Relaxed structures from a DFT study of interstitial Mn in MoSi2 (P6222)

They can include metastable forms and reference structures, such as a clean host or a free molecule. Learned potentials proposed many of the starting structures, and made any amorphous part.

A periodic cell (MnMo24Si48, charge -3, net moment 2 μB), relaxed in DD-RSH-CAM with forces of up to 0.13 eV/Å left:
73
Lattice="0 -7.9397 -6.5772 0 -7.9397 6.5772 -9.1679 0 -6.5772" pbc="T T T"
Si -7.717 -8.591 -10.715
Si -7.98 -4.598 -8.752
Mo -7.986 -9.941 -8.698
Si -5.7 -8.582 -8.742
Si -8.062 -7.243 -8.722
Mo -5.705 -5.93 -8.735
Si -9.012 -14.296 -6.832
Si -6.819 -13.195 -6.584
Mo -4.587 -11.92 -6.564
Si -6.849 -10.612 -6.565
Si -4.587 -9.245 -6.593
Mo -2.376 -8.002 -6.642
Mo -6.882 -7.925 -6.566
Si -9.166 -6.651 -6.552
Si -4.574 -6.653 -6.584
Si -6.884 -5.257 -6.569
Mo -4.589 -3.968 -6.55
Si -6.893 -2.617 -6.587
Mn -0.001 -7.958 -5.496
Si -5.674 -15.18 -4.389
Si -5.736 -12.56 -4.355
Si -7.982 -11.28 -4.388
Si -3.435 -11.262 -4.362
Mo -5.695 -9.93 -4.416
Si -8.021 -8.585 -4.411
Si -3.493 -8.643 -4.392
Si -5.711 -7.282 -4.395
Mo -8.002 -5.954 -4.386
Mo -3.462 -5.952 -4.39
Si -1.129 -4.665 -4.393
Si -5.771 -4.595 -4.388
Si -8.041 -3.271 -4.394
Si -3.396 -3.345 -4.386
Mo -5.709 -1.983 -4.39
Mo -7.939 -13.856 -4.329
Mo -1.238 -9.965 -4.319
Si -1.453 -7.289 -4.148
Mo -1.174 -13.847 -2.259
Mo -8.011 -9.898 -2.312
Si -3.475 -15.23 -2.196
Si -3.435 -12.57 -2.174
Si -1.206 -11.267 -2.191
Si -5.755 -11.24 -2.183
Mo -3.478 -9.94 -2.158
Si -5.698 -8.586 -2.207
Si -8.031 -7.315 -2.247
Si -3.472 -7.298 -2.172
Mo -5.691 -5.928 -2.227
Si -7.971 -4.596 -2.224
Si -3.437 -4.623 -2.192
Si -5.729 -3.319 -2.194
Si -1.183 -3.336 -2.207
Mo -3.476 -2.009 -2.231
Si -1.109 -8.624 -2.148
Mo -1.19 -5.934 -2.127
Si -0.153 -1.619 -0.272
Mo -6.798 -7.882 -0.063
Si -2.293 -13.263 -0.001
Mo -0.005 -11.881 -0.01
Si -2.296 -10.621 0.005
Si -4.599 -9.229 -0.01
Si -0.002 -9.227 0.019
Mo -2.287 -7.957 0.016
Si -4.574 -6.639 -0.014
Si -2.323 -5.272 0.017
Si -2.343 -2.695 -0.005
Mo -0.044 -4.028 0.052
Mo -1.152 -9.932 2.177
Si -3.453 -8.601 2.185
Si -1.13 -7.285 2.175
Mo -3.452 -5.964 2.184
Si -1.183 -4.602 2.198
Si -1.127 -8.561 4.337

A periodic cell (MnMo24Si48, net moment 3 μB), relaxed in HSE06 with forces of up to 0.17 eV/Å left:
73
Lattice="0 -7.9397 -6.5772 0 -7.9397 6.5772 -9.1679 0 -6.5772" pbc="T T T"
Mn -9.06 -7.869 -12.053
Si -7.724 -8.672 -10.68
Si -7.981 -4.612 -8.765
Mo -7.998 -9.954 -8.694
Si -5.694 -8.583 -8.739
Si -8.06 -7.252 -8.72
Mo -5.714 -5.946 -8.747
Si -9.086 -14.271 -6.873
Si -6.829 -13.199 -6.564
Mo -4.582 -11.911 -6.564
Si -6.85 -10.621 -6.558
Si -4.588 -9.239 -6.587
Mo -2.343 -7.972 -6.634
Mo -6.875 -7.933 -6.568
Si -9.166 -6.646 -6.56
Si -4.577 -6.649 -6.583
Si -6.875 -5.262 -6.575
Mo -4.584 -3.976 -6.553
Si -6.875 -2.638 -6.572
Si -5.675 -15.183 -4.401
Si -5.74 -12.554 -4.357
Si -7.996 -11.267 -4.384
Si -3.427 -11.262 -4.366
Mo -5.726 -9.918 -4.398
Si -8.035 -8.599 -4.408
Si -3.495 -8.633 -4.39
Si -5.719 -7.282 -4.392
Mo -3.457 -5.953 -4.374
Mo -8.027 -5.944 -4.398
Si -1.136 -4.66 -4.399
Si -5.768 -4.609 -4.382
Si -8.037 -3.295 -4.4
Si -3.396 -3.343 -4.383
Mo -5.709 -2.001 -4.372
Mo -7.962 -13.847 -4.335
Mo -1.205 -9.948 -4.339
Si -1.429 -7.289 -4.165
Mo -1.176 -13.868 -2.276
Si -8.024 -7.318 -2.253
Si -3.483 -15.234 -2.207
Si -3.438 -12.567 -2.181
Si -5.745 -11.25 -2.177
Si -1.208 -11.258 -2.197
Mo -8.011 -9.941 -2.243
Mo -3.465 -9.941 -2.175
Si -5.697 -8.596 -2.202
Si -1.119 -8.623 -2.151
Si -3.48 -7.302 -2.173
Mo -5.72 -5.944 -2.217
Si -7.978 -4.607 -2.225
Si -3.438 -4.619 -2.188
Si -5.733 -3.333 -2.182
Si -1.198 -3.341 -2.222
Mo -3.462 -2.006 -2.218
Mo -1.174 -5.94 -2.14
Si -0.142 -1.544 -0.223
Si -2.306 -13.24 0.004
Mo -0.012 -11.883 -0.014
Si -2.297 -10.617 0.003
Si -4.588 -9.239 -0.006
Si -0.008 -9.226 0.016
Mo -6.814 -7.907 -0.046
Mo -2.291 -7.949 0.006
Si -4.574 -6.64 -0.014
Si -2.314 -5.268 0.006
Mo -0.001 -3.985 -0.012
Si -2.335 -2.683 -0.007
Mo -1.148 -9.93 2.183
Si -3.456 -8.598 2.186
Si -1.136 -7.29 2.168
Mo -3.454 -5.957 2.179
Si -1.184 -4.594 2.177
Si -1.153 -8.57 4.337
